{"compound": "LuAuSn", "space_group": "F-43m", "system": "(110) surface, 4.6 Å film", "method": "PBE", "remark": "doubtful: it includes the strain energy of another functional's geometry", "surface energy per unit area [J/m2]": 1.21}
{"compound": "tetragonal Zr4HfO10 (101) surface", "space_group": "I4/m, no. 87", "system": "8.5 Å slab", "method": "LDA", "remark": "doubtful: it includes the strain energy of another functional's geometry", "surface energy per unit area [J/m2]": 1.45}
{"compound": "wurtzite ZnO (10-10) surface", "space_group": "P6_3mc, no. 186", "system": "5.7 Å slab", "method": "PBE", "surface energy per unit area [J/m2]": 0.76}
{"compound": "ZrSiO4", "system": "(001) film, about 13 Å thick, with sulfur in place of the outermost oxygen", "method": "PBEsol", "mean nearest-neighbor separation [angstrom]": 1.798, "thickness excluding van der Waals radii [angstrom]": 13.61, "shortest interatomic distance between a substituted site and the remainder of the film [angstrom]": 2.109}
{"compound": "hexagonal CdMg3", "space_group": "P6_3/mmc, no. 194", "method": "r²SCAN", "density of states at the Fermi energy [states/eV per atom]": 0.340}
{"compound": "rhombohedral CoIr (11-20) surface", "space_group": "R-3m, no. 166", "system": "8.0 Å slab", "method": "PBE", "remark": "not the ground state", "mean nearest-neighbor separation [angstrom]": 2.508, "extent of the slab's atomic coordinates along the surface normal [angstrom]": 6.460, "shortest interatomic distance [angstrom]": 2.479}
{"compound": "rhombohedral KRbH2 (11-20) surface", "space_group": "R-3m, no. 166", "system": "8.3 Å slab", "method": "HSE06+D3(BJ)", "E_vac − E_CBM [eV]": 0.88}
{"compound": "hexagonal Au10SrRb", "space_group": "P6/mmm, no. 191", "method": "rev-vdW-DF2", "calculated E_gap [eV]": 0.00}
{"compound": "orthorhombic BiSrO2Cl (100) surface", "space_group": "Cmcm, no. 63", "system": "5.7 Å slab", "method": "PBE+D3(BJ)", "valence band maximum below the vacuum level [eV]": 6.00}
{"compound": "Ti5Te4", "space_group": "I4/m", "system": "(001) surface, 5.6 Å film", "method": "PET-OMat-S (machine-learned potential)", "surface energy per unit area [J/m2]": 0.94}
{"compound": "schafarzikite-type NiSb2O4", "method": "PBEsol+U", "remark": "not the ground state", "highest spin moment of any atom [Bohr magnetons]": 1.797}
{"compound": "cubic Mg", "space_group": "Fm-3m, no. 225", "measured": "Mg (P63/mmc): volume = 23.24 Å³/atom (diffraction)", "method": "PET-OMAD-S (machine-learned potential)", "cell volume per atom [Å^3/atom]": 22.5}
{"compound": "monoclinic NbTaO5 (010) surface", "space_group": "P2_1/m, no. 11", "system": "3.8 Å slab", "method": "PBEsol", "E_vac − E_CBM [eV]": 3.99}
{"compound": "cubic BiRb2K", "space_group": "F-43m, no. 216", "method": "r2SCAN+D3(BJ)", "remark": "doubtful", "hole conductivity effective mass (directional harmonic mean) [m_e]": 0.919}
{"compound": "Mo2SiGe3", "space_group": "Pmc21", "method": "PBEsol", "density of states within about 0.4 eV of the Fermi energy [states/eV per atom]": 0.133}
{"compound": "Ge6Si6SeN15", "space_group": "R3", "method": "PBEsol", "remark": "doubtful", "highest spin moment of any atom [Bohr magnetons]": 0.031}
{"compound": "AgCoAl", "space_group": "I4mm", "system": "(110) surface, 10.2 Å film", "method": "PBE", "density of states within about 0.2 eV of the Fermi energy [states/eV per atom]": 0.750}
{"compound": "orthorhombic W2Ta", "space_group": "Fmmm, no. 69", "method": "PBE", "density of states within about 0.2 eV of the Fermi energy [states/eV per atom]": 0.463, "average Fermi velocity [10⁵ m/s]": 7.516}
{"compound": "trigonal AuLi2Mg3 (10-10) surface", "space_group": "P-3m1, no. 164", "system": "12.0 Å slab", "method": "PBE", "remark": "doubtful: it includes the strain energy of another functional's geometry", "surface energy per unit area [J/m2]": 0.96}
{"compound": "trigonal NiCoFe", "space_group": "P3m1, no. 156", "measured": "NiCoFe (alloy, Fm-3m): bulk modulus = 177 GPa (from single-crystal sound velocities)", "method": "EAM (force field)", "bulk modulus B [GPa]": 156}
{"compound": "ilmenite-type SnMnO3", "system": "neutral V_Mn defect, 40 atoms/cell", "method": "r²SCAN", "total spin magnetic moment of the cell [Bohr magnetons]": 3, "highest spin moment of any atom [Bohr magnetons]": 4.149}
{"compound": "orthorhombic GaIn4Sb5 (100) surface", "space_group": "Imm2, no. 44", "system": "9.1 Å slab", "method": "PBEsol", "mean nearest-neighbor separation [angstrom]": 2.742, "extent of the slab's atomic coordinates along the surface normal [angstrom]": 7.612, "shortest interatomic distance [angstrom]": 2.634}
{"compound": "Ti2WMoSi4", "space_group": "Pmm2", "method": "PBEsol", "density of states within about 0.4 eV of the Fermi energy [states/eV per atom]": 0.449}
{"compound": "SnSe2", "system": "neutral Sn vacancy in a sheet, under +0.5% of biaxial strain in its plane, 36-atom cell", "method": "PBE", "thickness excluding van der Waals radii [angstrom]": 4.235, "mean radial displacement of the defect's first coordination shell (positive outward) [angstrom]": -0.258, "largest displacement magnitude among host-lattice atoms [angstrom]": 0.762}